tungsten disulfide, atomically thin sheet by DFT (PBE) (remark: without LO-TO splitting) → highest zone-center phonon frequency 422 cm⁻¹
CuAu-type NaBi, at 0.5 GPa by DFT (PBEsol) → volume 27.4 Å³ per atom
WSeS (P-6m2) by GFN1-xTB (tight binding) (remark: without LO-TO splitting) → highest zone-center phonon frequency 444 cm⁻¹ [expt.: WSeS (Janus 2H-type monolayer, P3m1): highest zone-centre phonon = 423 cm⁻¹ (monolayer, 10 K, Raman)]
Pt4Au3 (R3m, no. 160), +2% uniaxial strain along [0001] by DFT (PBE) → density of states within about 0.2 eV of the Fermi level 0.884 states/eV per atom
Eu3La2Ir3Al2 (I213, no. 199) by PBE+U → lattice constant a 10.04 Å
PtGeO2 (P4mm, no. 99) by DFT-LDA (remark: doubtful) → mean electron effective mass 0.38 electron masses
CaMnSb2 (I4/mmm, no. 139), at 8 GPa by r2SCAN meta-GGA → volume 22.7 Å³ per atom
BaMnNiF7 (C2, no. 5) by PBE+U → formation energy -3.09 eV per atom
ordered Hf0.5Ti0.5Si (P21/m, no. 11), -0.8% uniaxial strain along [100] by DFT (PBE) → lattice constant a 5.100 Å, lattice constant b 3.719 Å, lattice constant c 6.765 Å, density 7.313 g/cm³, mean distance to the nearest neighbour 2.532 Å, shortest distance from Ti to its first shell of neighbours 2.603 Å
Mg5Cd3S8 (Cmm2) by PET-MAD-S 1.6 (machine-learned potential) → bulk modulus 59 GPa
ordered BaZr0.5Ti0.5O3 (P4/mmm, no. 123), -0.5% biaxial strain in the (110) plane by rigid-ion Morse (force field) → energy relative to the unstrained cell 0.650 meV/atom, mean in-plane stress, positive in tension -1.530 GPa
W6Ni6C (Fd-3m) by DFT (PBE) → lattice constant a 10.91 Å [expt.: a = 10.896 Å (powder, 295 K, X-ray diffraction)]
HgCl (I4/mmm), on the lattice of HgBr by PBEsol+D3(BJ) (remark: doubtful: it relaxed to a cell whose proportions differ from the given one's by over 8%) → lowest optical phonon at the zone centre (negative if imaginary) 27.62 cm⁻¹
Ni2PCl (P-4m2, no. 115), +3% biaxial strain in the (001) plane, other dimensions held by DFT (PBE) → lowest optical phonon at the zone centre (negative if imaginary) 106.5 cm⁻¹
LiBiO2 (P4mm) by r²SCAN+D4 → volume 14.1 Å³ per atom [expt.: LiBiO2 (Ibam): volume = 14.51 Å³/atom (diffraction)]
NiVBiO6 (Cc, no. 9) by r²SCAN+rVV10 → net magnetic moment 0.22 μB per atom
YNbO4 (P-4m2), at 12 GPa by HSE06@PBE → computed band gap 3.73 eV [expt.: YNbO4 (C2/c) at ambient pressure: optical gap = 4.4 eV (luminescence excitation spectrum)]
Au3NiSn4 (Pmma, no. 51) by MACE-MPA-0 (machine-learned potential) → volume 22.3 Å³ per atom
SiSI2 (C2/m, no. 12), -3% uniaxial strain along [010] by rVV10 → longest distance from S to its first shell of neighbours 2.070 Å, mean transverse strain 1.665 %
In3Ga2AlAs6 (P-4m2) by HSE03 → computed smallest direct gap 0.825 eV
YAlS3 (Imma, no. 74) by SevenNet-0 (machine-learned potential) → formation energy -1.43 eV per atom
ordered Ge0.25Si0.75O2 (C2, no. 5), +2% biaxial strain in the (001) plane, other dimensions held by MACE-MPA-0+D3(BJ) (machine-learned potential) → energy relative to the unstrained cell 2.098 meV/atom, mean in-plane stress, positive in tension 1.115 GPa
MoSnS3Se (Pm, no. 6) by rVV10 → density of states within about 0.2 eV of the Fermi level 0.447 states/eV per atom
SrPbAsBr (Pmm2) by PBE+D3(BJ) → lowest optical phonon at the zone centre (negative if imaginary) -30.21 cm⁻¹